Crystal	Symmetry	Method	Remark	Result	experiment
La2RhCd4Ge2	I4/mmm	MACE-MPA-0 (machine-learned potential)	-	Hill shear modulus 27.37 GPa; Hill-averaged Young's modulus 69.86 GPa; elastic stiffness coefficient c11 94.21 GPa; elastic stiffness coefficient c12 39.16 GPa; elastic stiffness coefficient c13 34.89 GPa; elastic stiffness coefficient c33 68.95 GPa	-
NiPt2PdSi4	Pm	PET-OMat-S (machine-learned potential)	-	Hill shear modulus 60.64 GPa; Hill-averaged Young's modulus 161.7 GPa; ν_VRH 0.334; longitudinal sound velocity v_l (polycrystalline) 5.037 km s⁻¹; S-wave velocity of the polycrystalline material 2.517 km s⁻¹; Debye temperature Θ_D from the average sound velocity 344.9 K	-
Cd5HgS5Se	Cm	PET-OMat-S+D3(BJ) (machine-learned potential)	-	Hill shear modulus 15.23 GPa; Hill-averaged Young's modulus 41.94 GPa; ν_VRH 0.376; longitudinal sound velocity v_l (polycrystalline) 3.790 km s⁻¹; S-wave velocity of the polycrystalline material 1.687 km s⁻¹; Debye temperature Θ_D from the average sound velocity 191.6 K	-
Zn6S5Te	R3	PET-OMat-S (machine-learned potential)	-	Hill shear modulus 29.29 GPa; Hill-averaged Young's modulus 76.01 GPa; elastic stiffness coefficient c11 104.6 GPa; elastic stiffness coefficient c12 47.69 GPa; elastic stiffness coefficient c13 34.10 GPa; elastic stiffness coefficient c33 122.9 GPa	-
TiTa2SiC4	R3m	SevenNet-l3i5 (machine-learned potential)	-	Hill shear modulus 113.1 GPa; Hill-averaged Young's modulus 295.7 GPa; elastic stiffness coefficient c11 394.5 GPa; elastic stiffness coefficient c12 172.8 GPa; elastic stiffness coefficient c13 175.9 GPa; elastic stiffness coefficient c33 477.3 GPa	-
CoIr2In3	P-3m1	DFT (PBEsol)	-	Hill shear modulus 29.79 GPa; Hill-averaged Young's modulus 84.62 GPa; elastic stiffness coefficient c11 266.0 GPa; elastic stiffness coefficient c12 146.4 GPa; elastic stiffness coefficient c13 117.5 GPa; elastic stiffness coefficient c33 301.5 GPa	-
TiTa2Ge6	C222	PET-OMat-S (machine-learned potential)	-	Hill shear modulus 88.73 GPa; Hill-averaged Young's modulus 219.6 GPa; ν_VRH 0.237; longitudinal sound velocity v_l (polycrystalline) 5.194 km s⁻¹; S-wave velocity of the polycrystalline material 3.049 km s⁻¹; Debye temperature Θ_D from the average sound velocity 396.5 K	-
KFeHf2O6	Amm2	PET-OMat-S (machine-learned potential)	not the ground state	Hill shear modulus 53.72 GPa; Hill-averaged Young's modulus 142.0 GPa; ν_VRH 0.322; longitudinal sound velocity v_l (polycrystalline) 5.617 km s⁻¹; S-wave velocity of the polycrystalline material 2.878 km s⁻¹; Debye temperature Θ_D from the average sound velocity 397.9 K	-
caesium nickel fluoride	Pm-3m	DFT (PBEsol)	not the ground state	Hill shear modulus 40.79 GPa; Hill-averaged Young's modulus 104.8 GPa; highest Γ-point phonon frequency of the simulation cell 396.6 1/cm; largest local magnetic moment (spin contribution) 1.724 Bohr magnetons; ν_VRH 0.284; longitudinal sound velocity v_l (polycrystalline) 4.857 km s⁻¹	CsNiF3 (P63/mmc): ordered moment = 2.26 μB (for Ni, neutron diffraction)
TiTaIrRu5	Pmm2	PET-OMat-S (machine-learned potential)	-	Hill shear modulus 112.9 GPa; Hill-averaged Young's modulus 294.3 GPa; ν_VRH 0.303; longitudinal sound velocity v_l (polycrystalline) 5.512 km s⁻¹; S-wave velocity of the polycrystalline material 2.928 km s⁻¹; Debye temperature Θ_D from the average sound velocity 398.5 K	-
strontium acetylide-II	C2/c	DFT (r2SCAN)	-	Hill shear modulus 16.07 GPa; Hill-averaged Young's modulus 43.41 GPa; ν_VRH 0.350; longitudinal sound velocity v_l (polycrystalline) 4.663 km s⁻¹; S-wave velocity of the polycrystalline material 2.239 km s⁻¹	-
Ca4AuCu3	Pmm2	PET-OMat-S (machine-learned potential)	-	Hill shear modulus 19.14 GPa; Hill-averaged Young's modulus 49.50 GPa; ν_VRH 0.293; longitudinal sound velocity v_l (polycrystalline) 3.738 km s⁻¹; S-wave velocity of the polycrystalline material 2.022 km s⁻¹; Debye temperature Θ_D from the average sound velocity 232.0 K	-